DFT results

[r2SCAN] Hg2Pt (101) (P4/mmm): work function = 4.59 eV
[r2SCAN] KNbO6Te (P312): volumetric mass density = 4.13 g/cc, signed distance to the hull of all other phases (positive above) = 58 meV/atom, cohesive energy (E_coh) = 4.93 eV/atom
[r²SCAN+U] Cu2ThO4 (I41/a): largest atom-resolved magnetic moment = 0.65 μB, magnetisation μ_0M = 0.00 T, energy gain of the FM state over the most stable alternative spin configuration = -8 meV per magnetic atom
[r2SCAN] LaCoSi (P4/nmm), (001) surface: work function = 2.16 eV; vs expt.: LaCoSi (P4/nmm): work function 2.7 eV
[PBE0] ThB2O5 (P21/c): calculated electronic band gap = 7.47 eV
[r2SCAN] Fe12GeSi8Te3 (P4mm): largest atom-resolved magnetic moment = 2.20 μB, magnetisation μ_0M = 0.00 T, magnitude of the spin polarisation of the Fermi-level density of states = 0.00 %, energy gain of the FM state over the most stable alternative spin configuration = -93 meV per magnetic atom
[r2SCAN] CsLi2O3Sc (Ama2): shear modulus G = 26 GPa, Young's modulus = 67 GPa
[a learned potential, on slabs that it relaxed and DFT didn't] B2 RuSi: average surface energy of the equilibrium crystal shape from slabs relaxed with a machine-learned potential rather than DFT = 2.16 J m⁻², area fraction of the dominant facet family in the Wulff shape (MLIP-relaxed slabs, no DFT relaxation) = 91 %, equilibrium crystal shape (ECS) flatness (slabs relaxed by ML potential, not DFT) = 1, equilibrium morphology elongation (slabs optimised with an ML potential, not with DFT) = 1, Wulff particle sphericity Ψ (surface slabs relaxed by a machine-learning force field, not DFT) = 0.93
[r2SCAN] Na14Tl (001) (P4_2/mnm): work function = 2.58 eV
[r²SCAN+rVV10] CdF6Ni (R-3): E_f = -2.06 eV/atom
[r2SCAN] Heusler Co2MnSi (Fm-3m), neutral Co vacancy, Co-rich: energy of formation = 1.55 eV
[r²SCAN+U] monoclinic OTi (C2/m): magnetic moment per atom = 0.00 μB/atom
[r2SCAN] ZrAs2 (P-3m1): E_f = -0.34 eV/atom
[r²SCAN+rVV10] CsTaWN4 (R-3m): E_f = -0.86 eV/atom
[r2SCAN] Gd2MoO6 (C2/c) (remark: the magnetic order is undecided): largest atom-resolved magnetic moment = 6.85 μB, magnetisation μ_0M = 0.00 T, energy gain of the FM state over the most stable alternative spin configuration = -2 meV per magnetic atom
[r²SCAN+U] CuO3Ti (Imm2): magnetic moment per atom = 0.00 μB/atom
[r²SCANh] Ca23O48PbPoW7 (P-1): magnetic moment per atom = 0.00 μB/atom
[r2SCAN] Ni3GeSi5 (P-3m1): shear modulus G = 55 GPa, Young's modulus = 147 GPa
[r2SCAN] orthorhombic FeS2: V/N = 13.5 Å3/atom; vs expt.: volume 13.61 Å³/atom (diffraction)
[r²SCAN+rVV10] hexagonal La2O2S: shear modulus G = 54 GPa, Young's modulus = 139 GPa
[r2SCAN] MgCu3 (R-3m), (11-20) surface: work function = 4.06 eV
[r2SCAN] FeN2Zr (R-3m): V/N = 11.0 Å3/atom
[HSE06] BaBe3O4 (P-62c): calculated electronic band gap = 5.88 eV
[r2SCAN] AsNiZr (Pnma): E_f = -0.96 eV/atom